Computed values

compound, symmetry, system, method, remark, E_vac − E_CBM [eV], experimental value
rhombohedral SnZnSe2 (tin zinc selenide), "R3m, rhombohedral", "freestanding sheet, 3L", PBE0@PBE, doubtful, 3.52, -
beta-Ga2Se3(010) slab, "Cc, monoclinic", 6.0 Å thin film, DFT-LDA, -, 4.34, -
ZB InP(110) slab, -, 16.9 Å thin film, PBE0@PBE, -, 3.78, "electron affinity = 4.38 eV (single crystal, (110) face, photoelectric threshold minus gap)"
monoclinic HfZrSe4 (hafnium zirconium selenide), "C2/m, monoclinic", "freestanding sheet, 1L nanosheet", HSEsol, -, 5.04, -
trigonal InGaSb2 (indium gallium antimonide), "P3m1, trigonal", "(11-20)-oriented surface, 6.7 Å thin film", HSEsol, -, 4.35, -
BP, -, freestanding sheet, DFT (PBEsol), -, 4.29, -
rhombohedral CsK3Cl4 (cesium potassium chloride), "R-3m, rhombohedral", "(11-20)-oriented surface, 9.2 Å thin film", WC, -, 0.76, -
orthorhombic W2SSe3, "Pmn2_1, orthorhombic", "freestanding sheet, 2L", HSE06@PBE, doubtful, 3.73, -
HfO2, Pca21, "(100) surface, 10.4 Å film", optB86b-vdW, -, 3.23, HfO2 (phase not stated): electron affinity = 2.5 eV
rhombohedral LiMgH3 (lithium magnesium hydride), "R3c, rhombohedral", "(11-20)-oriented surface, 7.4 Å thin film", PBE+D3, -, 2.46, -
GaAlN2, P3m1, "(11-20) surface, 7.9 Å film", DFT (PBE), -, 3.64, -
MgSb2O6, P42/mnm, "(100) surface, 7.0 Å film", DFT (PBE), -, 6.23, -
monoclinic Hf2S3Se, "Cm, monoclinic", "freestanding sheet, 2L", r2SCAN+rVV10, -, 5.16, -
SnPtS2Se2, P2/m, "sheet, 2 layers", vdW-DF, -, 4.85, -
rhombohedral AlIn4P3Sb2(010) slab, "R3m, rhombohedral", 8.6 Å thin film, HSE06+D3(BJ), -, 3.73, -
alpha-GeSe, -, "freestanding sheet, 4L", HSE06@PBE, -, 3.51, GeSe (Pnma): electron affinity = 4.27 eV (ionisation energy less the band gap)